Task: estimate the WC result for an ultrathin sheet of GeBiSbTe₄ (uniaxial strain εxx = +3%, x ∥ shortest lattice vector).
Answer: calculated bandgap energy 0.64 eV

Q: What does SCAN give for InBPSb (space group Pmm2)?
A: The calculated bandgap energy is 0.00 eV.

Q: What does GW (G0W0@PBE) give for selenium disulfide (SeS$_2$) (space group C2) (+2% biaxial strain in the (010) plane, other dimensions held)?
A: The calculated bandgap energy is 1.98 eV.

Task: estimate the DFT (PBEsol) result for rhombohedral cesium germanium triiodide (-0.5% biaxial strain in the (11-20) plane).
Answer: calculated bandgap energy 0.68 eV
Experimentally, unstrained CsGeI3 (R3m) has a band gap of 1.63 eV.

Q: What does HSE06@PBE give for α-quartz silicon dioxide (-1% biaxial strain in the (0001) plane)?
A: The calculated bandgap energy is 7.58 eV.
In the lab, unstrained SiO2 (quartz, P3121) shows a band gap of 9.0 eV (approximate).

Q: What does PBE0@PBE give for cubic barium tin oxide (-1% uniaxial strain along [111])?
A: The calculated bandgap energy is 3.36 eV.
As measured, unstrained BaSnO3 (perovskite, Pm-3m) has a band gap of 3.1 eV.

Task: estimate the PBE0@PBE result for perovskite lanthanum lutetium oxide (at 4 GPa).
Answer: calculated bandgap energy 8.28 eV
As measured, LaLuO3 (perovskite, Pnma) at ambient pressure has an optical gap of 5.6 eV.

Q: What does RPBE give for GeSi$_{11}$ (space group C2) (+2.25% shear strain between [100] and [010])?
A: The calculated bandgap energy is 0.51 eV.

Task: estimate the WC result for Ge$_3$Hf$_3$N$_8$ (space group P$\bar{6}$) (+2% biaxial strain in the (0001) plane).
Answer: calculated bandgap energy 1.42 eV

Q: What does DFT (PBE) give for BaSrHf₂O₆ (space group P4/mmm)?
A: The calculated bandgap energy is 3.83 eV.

Q: What does HSE06@PBE give for H$_2$SnMoO$_6$ (space group R$\bar{3}$)?
A: The calculated bandgap energy is 3.17 eV.

Q: What does HSE06@PBE give for WMoS$_2$Se$_2$ (space group P$\bar{6}$m2) (+2% uniaxial strain along [1-100], other dimensions held)?
A: The calculated bandgap energy is 1.24 eV.
As measured, WMoS2Se2 (alloy, P63/mmc) has an optical gap of 1.74 eV (nanostructure, UV-Vis absorbance).

Q: What does DFT-LDA give for Hg4SnGeSe8 (space group C2)?
A: The calculated bandgap energy is 0.21 eV.

Task: estimate the r2SCAN+D3(BJ) result for zinc dichloride (ZnCl$_2$) (space group R$\bar{3}$m) (at 1.5 GPa).
Answer: calculated bandgap energy 4.82 eV

Q: What does SCAN give for VTa$_2$NbN$_4$ (space group P3m1)?
A: The calculated bandgap energy is 0.00 eV.

Q: What does PBE0 give for Sn2AlTaO6 (space group P4/mmm)?
A: The calculated bandgap energy is 2.91 eV.

Q: What does PBE0@PBE give for alpha-silicon nitride (-2.4% biaxial strain in the (0001) plane)?
A: The calculated bandgap energy is 7.29 eV.
As measured, unstrained Si3N4 (P31c) has an optical gap of 5.6 eV (powder, diffuse reflectance edge).

Task: estimate the GW (G0W0@PBE) result for B3 aluminium phosphide.
Answer: calculated bandgap energy 2.36 eV
As measured, it has a band gap of 2.45 eV (300 K, indirect).

Task: estimate the HSE06@PBE result for W$_2$Se$_3$Te (space group P3m1).
Answer: calculated bandgap energy 1.15 eV

Q: What does DFT (PBE) give for TiNbO$_4$ (space group Pmn2$_1$)?
A: The calculated bandgap energy is 0.00 eV.

Task: estimate the GLLB-SC result for geikielite (magnesium metatitanate) (at 2.5 GPa).
Answer: calculated bandgap energy 5.98 eV
Experimentally, MgTiO3 (geikielite, R-3) at ambient pressure has a band gap of 3.7 eV.

Q: What does DFT (PBE) give for MnP-type nickel monosilicide (space group Pnma) (-1% biaxial strain in the (100) plane)?
A: The calculated bandgap energy is 0.00 eV.
In experiments on unstrained NiSi (Pnma), the band gap is 0 eV (a metal, no gap).

Q: What does PBE0 give for Cd$_3$Se$_2$Te (space group P3m1) (+3.6% shear strain between [1-100] and [11-20]) (remark: doubtful: the step to a band edge, which was taken from another method's bands, may not hold here)?
A: The calculated bandgap energy is 1.19 eV.

Q: What does r2SCAN+rVV10 give for caesium cadmium chloride (CsCdCl$_3$) (space group R3m) (on the lattice of CsGeCl3)?
A: The calculated bandgap energy is 2.34 eV.
Experiment gives unstrained CsCdCl3 (P63/mmc) an optical gap of 4.75 eV (optical absorption).